Task: estimate the PBEsol result for Fe3Al [Fm-3m] (+0.75% uniaxial strain along [110]).
Answer: net moment 1.45 μB per atom
When unstrained Fe3Al (Fm-3m) is measured, the saturation moment per atom is 1.3 μB.

Q: What does LDA give for cubic FeF₃ [Pm-3m, #221] (spins up-up-down-down)?
A: The net moment is 0.00 μB per atom.

Q: What does PBEsol give for Fe₃Ni₂ [P-3m1, #164] (on the lattice of Al3Ni2)?
A: The net moment is 1.99 μB per atom.
In the lab, unstrained Fe0.6Ni0.4 (alloy, Fm-3m) shows a saturation moment per atom of 1.78 μB (magnetisation).

Task: estimate the rVV10 result for ReMo₃SSe₇ [P3m1, #156].
Answer: net moment 0.04 μB per atom

Task: estimate the optB88-vdW result for Ba₃Fe₂CuO₈ [Pmmm, #47].
Answer: net moment 0.53 μB per atom

Q: What does PBEsol give for Cr₂AgN [Pmmn, #59] (remark: not the ground state)?
A: The net moment is 0.66 μB per atom.

Task: estimate the PBEsol result for Co₄FePtNi₁₂ [P-1, #2] (-1% uniaxial strain along [100]).
Answer: net moment 0.97 μB per atom

Task: estimate the rVV10 result for Li₂ReBr₆ [P-31m, #162] (remark: not the ground state).
Answer: net moment 0.33 μB per atom

Task: estimate the PBEsol result for Ba₂LuRuO₆ [P4/mmm, #123] (on the lattice of Sr2LuRuO6).
Answer: net moment 0.23 μB per atom

Task: estimate the PBEsol+SOC result for Hf₂FeN [P6₃/mmc, #194].
Answer: net moment 0.22 μB per atom

Task: estimate the PBEsol result for Ni₂CoAl₃ [P3m1, #156].
Answer: net moment 0.24 μB per atom

Task: estimate the PBEsol result for Mn₂Co₃Ge [P6₃/mmc, #194].
Answer: net moment 1.65 μB per atom